DFT results

Formula & Symmetry & Case & experiment & Functional & Volume per atom [Å^3/atom] \\
\hline
Ba2Mn2AsP3 & Imm2 & - & - & r²SCAN & 23.9 \\
LuCa$_3$GeSi$_5$ & #38 & - & - & r²SCAN & 21.0 \\
CuLiSbO$_4$ & #13 & - & - & r²SCAN+D4 & 11.2 \\
1H-AlCaSi & - & - & - & r²SCAN+rVV10 & 22.1 \\
molybdenum disilicide & #180 & - & MoSi2 (I4/mmm): volume = 13.42 Å³/atom (diffraction) & GGA-PBE & 13.6 \\
LaK$_3$Sb$_2$ & #122 & - & - & r²SCAN & 43.2 \\
lutetium oxychloride & #59 & - & - & rev-vdW-DF2 & 20.9 \\
RhAs & F-43m & - & RhAs (Pnma): volume = 15.09 Å³/atom (diffraction) & r²SCAN+rVV10 & 20.1 \\
ThNi2Si & P63/mmc & - & - & r²SCAN & 16.6 \\
CoNi2 & Pnma & - & - & r²SCAN & 10.6 \\
Cd2As2Te5 & C2 & - & - & r²SCAN & 38.3 \\
GaYb & #139 & - & GaYb (P4/mmm): volume = 22.97 Å³/atom (diffraction) & r²SCAN & 22.2 \\
CsRb3HgAs2 & P-3m1 & - & - & r²SCAN+rVV10 & 43.3 \\
Sr3Cu2O7 & I4/mmm & - & - & r²SCAN & 12.2 \\
cobalt orthotitanate & #65 & - & - & r²SCAN+U+rVV10 & 10.8 \\
CoBe4C & Cmcm & - & - & GGA-PBE & 7.7 \\
HoAu4 & P21/m & - & HoAu4 (I4/m): volume = 18.48 Å³/atom (diffraction) & GGA-PBE & 19.6 \\
ZrAc$_2$SeS$_4$ & #26 & - & - & r²SCAN+rVV10 & 24.7 \\
NaLa(CO3)2 & Pmc21 & - & - & PBE0 & 13.0 \\
CoBa$_2$SbO$_6$ & #139 & - & - & r²SCAN+U & 13.4 \\
CoMgO$_2$ & #15 & - & - & r²SCAN+U & 9.5 \\
Sr$_3$N$_2$Te & #161 & - & - & r²SCAN & 26.0 \\
RhCoMn$_2$P$_2$ & #11 & - & - & GGA-PBE & 12.3 \\
Au$_2$Li$_7$As$_3$ & #156 & treated as non-magnetic & - & r²SCAN & 15.0 \\